Q: What does r²SCAN give for La3Tl (Pm-3m, cubic)?
A: The average volume per atom is 32.6 A^3/atom.
In the lab, it shows a volume of 33.75 Å³/atom (diffraction).

Task: estimate the r²SCAN result for MoRu2Ir2Al4 (P3m1) (-1.5% uniaxial strain along [0001]).
Answer: average volume per atom 16.8 A^3/atom

Task: estimate the MACE-MPA-0+D3(BJ) (machine-learned potential) result for α-Rh2O3 (+1.5% biaxial strain parallel to (10-10)).
Answer: average volume per atom 10.9 A^3/atom

Q: What does SevenNet-0 (machine-learned potential) give for AlGa2P3 (I-4m2, tetragonal)?
A: The average volume per atom is 20.9 A^3/atom.